Computed values

NdRh6PbB2 [Fm-3m]
functional: DFT-r2SCAN
V/N: 15 Å3/atom

hexagonal Gd2O3 [P-3m1, no. 164]
functional: r²SCAN+rVV10
V/N: 14 Å3/atom
observed: Gd2O3 (Ia-3): volume = 15.70 Å³/atom (diffraction)